Computed values

When a (10-10)-oriented vanadium surface (Im-3m, No. 229) (11.1 Å thick film) is calculated with PBEsol, the calculated band gap is 0.00 eV. As measured, bulk V (Im-3m) has a band gap of 0 eV (a metal, no gap).
We ran HSE12+SOC on a (001)-oriented SrCa2Te3 surface (Immm, No. 71) (6.8 Å thick film) and found that its calculated band gap is 1.63 eV.
When a (010)-oriented MgCd2O3 surface (Cc, No. 9) (10.4 Å thick film) is calculated with GW (G₀W₀@r²SCAN), the calculated band gap is 2.74 eV.
We ran HSE06 on Mg3Zr4 (I4/mmm) and found that its calculated band gap is 0.00 eV.
We ran r2SCAN on BeCd3Te4 (P-43m, No. 215) and found that its calculated band gap is 1.68 eV.
When a (11-20)-oriented FeCo2Ni surface (R3m, No. 160) (4.9 Å thick film) is calculated with r2SCAN, the calculated band gap is 0.00 eV.
We ran HSE06 on HgZnSeTe (P3m1, No. 156) and found that its calculated band gap is 0.17 eV.
When a (100)-oriented Cd2OSe surface (Cmc2_1, No. 36) (5.6 Å thick film) is calculated with HSE06, the calculated band gap is 1.65 eV.
We ran PBEsol on a (101)-oriented Ag3Cu2 surface (P4/nmm, No. 129) (5.6 Å thick film) and found that its calculated band gap is 0.00 eV.
When TaPd9In2 (I4/mmm, No. 139) is calculated with BEEF-vdW, the calculated band gap is 0.00 eV.
When a (10-10)-oriented RhCo surface (P-3m1, No. 164) (11.3 Å thick film) is calculated with HSE06, the calculated band gap is 0.00 eV.
When the (100) surface of avogadrite (potassium tetrafluoroborate) (4.3 Å thick film) is calculated with HSE06, the calculated band gap is 9.50 eV.
When a (11-20)-oriented LaNiGe surface (P6_3/mmc, No. 194) (6.2 Å thick film) is calculated with LDA, the calculated band gap is 0.00 eV.
We ran vdW-DF on a (100)-oriented Ir3Zn surface (I4/mmm, No. 139) (9.6 Å thick film) and found that its calculated band gap is 0.00 eV.
When a (11-20)-oriented MgYAlGe2 surface (P3m1, No. 156) (6.4 Å thick film) is calculated with HSE06, the calculated band gap is 0.19 eV.
We ran r2SCAN on a (001)-oriented TiVGe surface (P4/nmm, No. 129) (21.0 Å thick film) and found that its calculated band gap is 0.00 eV.
We ran HSEsol on MnPdNi4 (P-1, No. 2) and found that its calculated band gap is 0.00 eV.
We ran HISS on a (010)-oriented slab of Fe2PVO7 (~8 Å thick ({11-20} of the parent hexagonal lattice), outermost O replaced by S) and found that its calculated band gap is 2.12 eV.
We ran HSE06 on a (11-20)-oriented HfZrAsP surface (P-3m1, No. 164) (9.2 Å thick film) and found that its calculated band gap is 0.00 eV.
We ran LDA on the (110) surface of Ru2CoNi2Al5 (P4mm) (6.2 Å film) and found that its calculated band gap is 0.00 eV.
We ran r²SCAN+rVV10 on a (10-11)-oriented BaGa2Ge2 surface (P-3m1, No. 164) (10.0 Å thick film) and found that its calculated band gap is 0.00 eV.
We ran HISS on the (11-20) surface of InSnBr3 (R3c) (4.0 Å film) and found that its calculated band gap is 3.87 eV.
When a (110)-oriented MgLaCuZn surface (F-43m, No. 216) (9.7 Å thick film) is calculated with vdW-DF, the calculated band gap is 0.00 eV.
We ran HSE12 on a (001)-oriented CrIr2 surface (Cmcm, No. 63) (8.5 Å thick film) and found that its calculated band gap is 0.00 eV.
When Mg2MnSe3 (Imm2, No. 44) is calculated with r2SCAN (remark: not the ground state), the calculated band gap is 2.15 eV.
When BaCo2Si2 (I4/mmm, No. 139) is calculated with LDA, the calculated band gap is 0.00 eV.
We ran r2SCAN on a (110) film of Ta4WMo (about 9 Å thick, with Fe for the outermost W) and found that its calculated band gap is 0.00 eV.
When As2OSe2 (C2/m) is calculated with SOGGA, the calculated band gap is 0.71 eV.
We ran HSE03 on ScMnGe (P4/nmm, No. 129) and found that its calculated band gap is 0.00 eV.
When CaAl2Se2Te2 (Cccm, No. 66) is calculated with HSE06, the calculated band gap is 2.82 eV.
We ran HSE12s+SOC on a (110)-oriented WMoGe2Si2 surface (P4/mmm, No. 123) (6.9 Å thick film) and found that its calculated band gap is 0.00 eV.
When Ti2CrRh (P4/mmm, No. 123) is calculated with HSE06, the calculated band gap is 0.00 eV.